We ran DFT-PBE on TmFe5Ge (thulium iron germanide) (space group #62) and found that its volume is 14 Å³ per atom.

When VSi (vanadium silicide) (space group #65) is calculated with DFT-PBE, the lattice constant a is 3.288 Å, the lattice constant b is 4.260 Å, the lattice constant c is 3.736 Å, the density is 5.015 g/cm³, the mean distance to the nearest neighbour is 2.488 Å and the shortest distance from V to another atom is 2.488 Å.

When InGa2Bi3 (space group P3m1) (+0.75% biaxial strain in the (10-10) plane) is calculated with DFT-PBE, the density of states within about 0.2 eV of the Fermi level is 0.140 states/eV per atom, the energy relative to the unstrained cell is 0.493 meV/atom and the mean in-plane stress, positive in tension is 0.426 GPa.

We ran DFT-PBE on HfGe2TiO8 (space group #21) and found that its lattice constant a is 5.360 Å, its lattice constant b is 10.01 Å, its lattice constant c is 5.365 Å, its density is 5.763 g/cm³ and its mean distance to the nearest neighbour is 1.937 Å.

We ran DFT-PBE on NaLaAsI (space group P4/mmm) and found that its formation energy is -1.3 eV per atom.

We ran DFT-PBE on ordered Sn0.5Ge0.5 (space group #69) (+2.25% shear strain between [010] and [100]) and found that its mean distance to the nearest neighbour is 2.728 Å, its shortest distance from Ge to its first shell of neighbours is 2.598 Å and its longest distance from Ge to its first shell of neighbours is 2.859 Å.

Experiment gives HfO2 (P21/c) a volume of 11.53 Å³/atom (diffraction). We ran DFT (r2SCAN) on baddeleyite-type HfO2 and found that its volume is 11 Å³ per atom.

We ran GLLB-SC on Hf2ZrS6 (space group C2/m) (+1% biaxial strain in the (001) plane) and found that its calculated smallest direct gap is 1.971 eV.